Computed values

Formula	Symmetry	System	measured	Theory	Volume [Å^3/atom]
trigonal AcThO₂N	P3̄m1, No. 164	-	-	r²SCAN+rVV10	17
cubic nickel aluminum phosphide (NiAlP)	F4̄3m, No. 216	-	-	r²SCAN	13
vulcanite (CuTe)	-	-	volume 21.37 Å³/atom (diffraction)	vdW-DF-cx	22
orthorhombic zirconium silicide (ZrSi)	Cmcm, No. 63	-	ZrSi (Pnma): volume 17.41 Å³/atom (diffraction)	r²SCAN	18
hexagonal CuAu₆Ga₂ intermetallic	P6̄2m, No. 189	-	-	r²SCAN	16
cubic iron indium oxide (Fe₂In₂O₇)	Fd3̄m, No. 227	-	-	r²SCAN	10
monoclinic MgNiIr₅CdB₂	P2/m, No. 10	-	-	r²SCAN	13
tetragonal K₂ZnSiSe₄	I4̄2m, No. 121	-	-	r²SCAN	26
rhombohedral calcium cobalt silicide (Ca₂CoSi)	R3m, No. 160	-	-	r²SCAN	26
Sr7Mn6O18(O2)	Amm2	-	-	r²SCAN	13
orthorhombic thallium lutetium aluminum chloride (Tl₃LuAlCl₁₅)	C222₁, No. 20	-	-	r²SCAN	31
triclinic cesium tantalum telluride (CsTa₄Te₆)	P1̄, No. 2	-	-	r²SCAN+rVV10	33
rhombohedral sodium lithium scandium telluride (NaLiSc₂Te₄)	R3m, No. 160	-	-	r²SCAN+rVV10	27
cubic rubidium sodium lithium silicide (Rb₆NaLiSi₈)	P2₁3, No. 198	NSP calculation	-	r²SCAN+rVV10	33
Hf2WC3	Immm	-	-	r²SCAN	12
rhombohedral RbSn₂CN₃H₆Br₆	R3, No. 146	-	-	r²SCAN+rVV10	22